{"formula": "ScYO2", "sg": "R-3m", "xc": "GGA-PBEsol", "density [g/cc]": 4.518, "average nearest-neighbor distance [Å]": 2.166, "cell parameter a [Å]": 3.341, "unit cell dimension c [Å]": 18.92, "mean Sc-site bond distance (CN = 6) [Å]": 2.163}
{"formula": "YAgSe2", "sg": "C2/m", "case": "+0.5% biaxial strain in the (010) plane", "xc": "LAK", "theoretical lowest direct band-gap energy E_dir [eV]": 2.311}
{"formula": "orthorhombic YAlGe", "sg": "Cmcm", "xc": "r²SCAN", "V/N [A^3/atom]": 22.6, "experiment": "volume 20.31 Å³/atom (diffraction)"}
{"formula": "Heusler MgSnNi₂", "xc": "HSE", "V/N [A^3/atom]": 14.3, "experiment": "volume 14.17 Å³/atom (diffraction)"}
{"formula": "orthorhombic TiMoAl₄", "sg": "Amm2", "xc": "HSE", "V/N [A^3/atom]": 15.3}
{"formula": "cubic KAg₃ZrSe₄", "sg": "P4̄3m", "case": "uniaxial strain ∥ [110]: +1.6%", "xc": "HISS", "V/N [A^3/atom]": 30.8}
{"formula": "La2Co4ZnGe3", "sg": "P-4m2", "xc": "TM", "remark": "doubtful: it includes the strain energy of another functional's geometry", "enthalpy of formation [eV atom⁻¹]": -0.48}
{"formula": "Zn2InGa3O8", "sg": "R-3m", "xc": "MACE-MPA-0 (machine-learned potential)", "V/N [A^3/atom]": 11.4}
{"formula": "rhombohedral BaAs₂B₂O₇", "sg": "R32", "xc": "GGA-PBEsol", "lowest Γ-point phonon frequency excluding acoustic modes (imaginary reported as negative) [cm⁻¹]": 76.00, "relative permittivity εr (electronic contribution, averaged over directions)": 3.688, "polarization-averaged long-wavelength refractive index": 1.920, "birefringence Δn (ne − no)": -0.136}
{"formula": "Cu2Ga3", "sg": "P-3m1", "case": "+1.5% uniaxial strain along [0001]", "xc": "r²SCAN", "cell parameter a [Å]": 4.138, "unit cell dimension c [Å]": 5.069, "density [g/cc]": 7.429, "average nearest-neighbor distance [Å]": 2.488, "shortest center-to-vertex distance in the Cu coordination polyhedron [Å]": 2.484, "maximum first-shell bond length around copper [Å]": 2.824}
{"formula": "triclinic SiGeN₂O", "sg": "P1", "case": "ε_biax = +1.5% in the (001) plane", "xc": "LMBJ", "theoretical lowest direct band-gap energy E_dir [eV]": 5.169}
{"formula": "tetragonal Zr₄CoPd", "sg": "P4/mmm", "xc": "GGA-PBEsol", "enthalpy of formation [eV atom⁻¹]": -0.34}